strontium manganese tin oxide (Sr2Mn2SnO8) (C2/m)
functional: GGA-PBEsol
volume: 13.2 Å^3/atom

SnSi8C (Cm)
functional: GFN1-xTB (tight binding)
volume: 20.0 Å^3/atom

rubidium osmium oxide (Rb2OsO4) (I-42m)
functional: LDA
volume: 22.4 Å^3/atom

titanium sulfide (TiS2) (P63mc)
functional: HSE06+D3
volume: 19.7 Å^3/atom
measured: TiS2 (C2/m): volume 39.12 Å³/atom (diffraction)

AsBaBiCaCd (Cmc21)
functional: GGA-PBEsol
volume: 30.6 Å^3/atom

B19 MoRh
functional: GGA-PBEsol
volume: 14.2 Å^3/atom

ordered K0.25Na1.75O (Imm2)
functional: SevenNet-0+D3(BJ) (machine-learned potential)
volume: 17.1 Å^3/atom

YNiAl2 (Cmcm)
functional: MACE-MPA-0 (machine-learned potential)
volume: 17.8 Å^3/atom